First-principles data

Compound & Symmetry & System & Theory & Remark & Result & experiment \\
\hline
C2N2Nb3V & #160 & - & DFT (PBEsol) & - & DOS within ~0.2 eV of E_F 0.495 states/eV per atom & - \\
MoSSe & P3m1 & +1% biaxial strain in the (0001) plane & PBE+D3(BJ) & - & a-axis length 3.243 angstrom; length of lattice vector c 24.69 angstrom; density 6.112 g/cm³; ⟨d_NN⟩ 2.461 angstrom; d_min(Se–first shell) 2.520 angstrom; longest Se–neighbour distance in the first coordination sphere 2.529 angstrom & MoSSe (P3m1): a = 3.25 Å (film, 1 layer, 13 K, STM height profile) \\
BrCsO3 & #160 & - & r2SCAN meta-GGA & - & average volume per atom 20.1 Å^3/atom & - \\
CHfNTi & #123 & +2% biaxial strain in the (001) plane, other dimensions held & DFT (PBE) & without LO-TO splitting & highest Γ-point phonon frequency 566 cm-1 & - \\
AuCuMg6 & #123 & - & LAK & doubtful: it includes the strain energy of another functional's geometry & enthalpy of formation -0.14 eV atom⁻¹ & - \\
MoN2Zr & #164 & +1.5% biaxial strain in the (11-20) plane & PET-MAD-S 1.6 (machine-learned potential) & - & average volume per atom 11.5 Å^3/atom & - \\
MoS6W2 & #8 & +1.2% biaxial strain in the (001) plane & GFN1-xTB (tight binding) & doubtful & CBM effective mass 0.74 m_e & - \\
Si3Ge2C3 & Cmm2 & +1.5% biaxial strain in the (001) plane & WC & doubtful: the gap is so narrow that the bands may be crossed or inverted & calculated E_gap 0.10 eV & - \\
PdNi3Sn2Si2 & Pm & -1% biaxial strain in the (001) plane & PET-OMAD-S (machine-learned potential) & - & strain energy 1.521 meV per atom; mean in-plane normal stress in the tension-positive convention -1.601 GPa & - \\
BrCo2P & #187 & -1.5% biaxial strain in the (0001) plane, other dimensions held & DFT (PBE) & doubtful & DOS within ~0.2 eV of E_F 0.439 states/eV per atom & - \\
Cd2MgS5Zn2 & #160 & at 6 GPa & DFT (PBE) & without LO-TO splitting & highest Γ-point phonon frequency 416 cm-1 & - \\
Mg3SSeTe & #156 & - & r2SCAN meta-GGA & - & C33 80.52 GPa; C44 13.46 GPa; ν_VRH 0.342; isotropic aggregate V_P 4.670 km/s; S-wave velocity of the polycrystalline material 2.289 km/s; Θ_D (elastic) 254.0 K & - \\
CdMnSe2 & Pm & +2% biaxial strain in the (100) plane & mBJ & - & net magnetic moment μ 0.00 Bohr magnetons per atom & - \\
Cd4Se3Te & P3m1 & -1.5% uniaxial strain along [0001] & bond-order (force field) & - & average volume per atom 28.9 Å^3/atom & - \\
Mo2ReS8Ti & #156 & - & DFT-LDA & doubtful & DOS within ~0.4 eV of E_F 0.309 states/eV per atom; spin polarization P close to the Fermi level 11.05 % & - \\
cubic zirconia & #225 & - & DFT (PBE) & - & direction-averaged hole mass m_h (harmonic mean) 0.712 m_e; shear modulus (VRH average) 102.8 GPa; aggregate Young's modulus Y (VRH) 269.4 GPa; C11 519.9 GPa; C12 93.85 GPa & Young's modulus = 200 GPa (cubic, ceramic, 293 K), C11 = 410 GPa (cubic, single crystal, Y2O3-stabilised, 4-20 wt% Y2O3), C12 = 110 GPa (cubic, single crystal); ZrO2 (monoclinic, P21/c): shear modulus = 96.3 GPa (polycrystal, 298 K) \\
zinc-blende BP & F-43m & +1.5% biaxial strain in the (001) plane & DFT-LDA & without LO-TO splitting & highest Γ-point phonon frequency 810 cm-1 & unstrained BP (zinc blende, F-43m): highest zone-centre phonon = 794 cm⁻¹ (300 K, Raman scattering) \\
ordered Zr0.8Hf0.2N & #166 & - & SevenNet-l3i5 (machine-learned potential) & - & frequency of the lowest Γ-point optical mode (negative values denote imaginary frequencies) 82.06 cm-1 & - \\
thallium carbonate (Tl2CO3) & #193 & - & r2SCAN meta-GGA & - & direction-averaged hole mass m_h (harmonic mean) 0.404 m_e & - \\
AlInLi2Te4 & #82 & - & mBJ & - & direction-averaged hole mass m_h (harmonic mean) 0.583 m_e & - \\
lithium manganese phosphate (LiMnPO4) & #82 & - & DFT (PBEsol) & - & net magnetic moment μ 0.71 Bohr magnetons per atom & - \\
I2MgO6 & #4 & +2.25% shear strain between [010] and [001] & DFT (PBE) & - & strain energy 0.610 meV per atom; shear stress 0.549 GPa & - \\
germanium carbide (GeC) & #194 & - & rev-vdW-DF2 & without LO-TO splitting & highest Γ-point phonon frequency 844 cm-1 & - \\
hafnium disulfide (HfS2) & #186 & - & MACE-MPA-0+D3(BJ) (machine-learned potential) & - & average volume per atom 21.8 Å^3/atom & - \\
As2Ga7N2P3 & #44 & - & PW91 & - & enthalpy of formation -0.28 eV atom⁻¹ & - \\
As2Ga4PSb & #111 & - & PBE+D3 & - & calculated E_gap 0.00 eV & - \\
BaSrTi2O6 & P4/mmm & +0.5% uniaxial strain along [001] & GLLB-SC & - & calculated E_gap 3.72 eV & Ba0.5Sr0.5TiO3 (alloy, Pm-3m): optical gap = 3.2 eV (film, spin-coated at 8000 rpm on Si(100), annealed 850 C, reflectance Tauc plot) \\
TaNbO5 & Pm & at 3 GPa & PET-MAD-S 1.6+D3(BJ) (machine-learned potential) & - & average volume per atom 13.5 Å^3/atom & - \\
Sr2MnVO6 & P4/mmm & - & DFT (PBEsol) & - & average volume per atom 11.0 Å^3/atom & - \\
Au4In7Bi & Amm2 & +2.4% biaxial strain in the (100) plane, other dimensions held & RPBE & doubtful & strain energy 9.943 meV per atom & - \\
BrGe2IP2Sn2 & - & 2D sheet, +1.5% biaxial strain in its plane & DFT (PBEsol) & doubtful & electron affinity χ 4.37 eV & - \\
RuZr2NbN4 & Cmmm & - & DFT (PBEsol) & - & density 8.172 g/cm³; ⟨d_NN⟩ 2.213 angstrom; a-axis length 6.223 angstrom; lattice constant b 8.892 angstrom; length of lattice vector c 3.176 angstrom; mean distance d_avg of the 6 nearest atoms from the Ru site 2.233 angstrom & - \\